Computed values

With r²SCAN+rVV10, we obtain for a (100)-oriented surface of monoclinic manganese gold oxide (MnAuO<sub>3</sub>) [P2<sub>1</sub>/m] (4.4 Å thick film) (remark: not the ground state; doubtful: it includes the strain energy of another functional's geometry) a specific surface energy of 0.73 J m-2.

With r²SCAN+rVV10, we obtain for a (110)-oriented surface of tetragonal intermetallic Ti<sub>4</sub>MoCo<sub>3</sub> [P4/mmm] (4.3 Å thick film) a workfunction of 4.34 eV.

With DFT-LDA, we obtain for hexagonal intermetallic BaCuBi [P-6m2] an electronic density of states near the Fermi level (within about 0.2 eV) of 0.297 states/eV per atom and a mean carrier speed at the Fermi energy of 2.206 10⁵ m/s.

With Tersoff (force field), we obtain for orthorhombic SiC [Amm2] (remark: doubtful: it relaxed to a cell whose proportions differ from the given one's by over 8%) a volume of 10.4 Å³/atom. When SiC (27-layer polytype, R3m) is measured, the volume is 10.34 Å³/atom (diffraction).

With r2SCAN meta-GGA, we obtain for In<sub>Au</sub> in monoclinic intermetallic K<sub>3</sub>NaAu<sub>2</sub>Bi<sub>2</sub> [Pm] (1 out of 8) (remark: doubtful: the result may have an error that comes from the set-up or the analysis) a ⟨d⟩ from the doped site to its 2 NNs of 2.881 Å.

Calculations on Re<sub>Cu</sub> in tetragonal copper zinc tin selenide (Cu<sub>2</sub>ZnSnSe<sub>4</sub>) [I-42m] (1 out of 8) with DFT (PBEsol) (remark: doubtful: the moment doesn't fit the electron count, so bands are partly filled on this k-mesh) yield a net spin magnetization integrated over the cell of 0.718 μB and a maximum spin magnetic moment on a single atom of 0.246 μB.

With DFT-LDA, we obtain for Zn<sub>Si</sub> (5-fold site) in orthorhombic magnesium lanthanum copper silicide (MgLa<sub>2</sub>Cu<sub>4</sub>Si<sub>3</sub>) [C222] (1 out of 9) an electronic density of states near the Fermi level (within about 0.4 eV) of 0.475 states/eV per atom.

With r2SCAN meta-GGA, we obtain for neutral Ca<sub>Pd</sub> in tetragonal intermetallic CaPd<sub>2</sub>In<sub>7</sub> [I4/mmm] (cell size N<sub>atoms</sub> = 30) a mean outward relaxation of the nearest neighbours around the defect of 0.206 Å and a largest displacement of a host atom of 0.403 Å.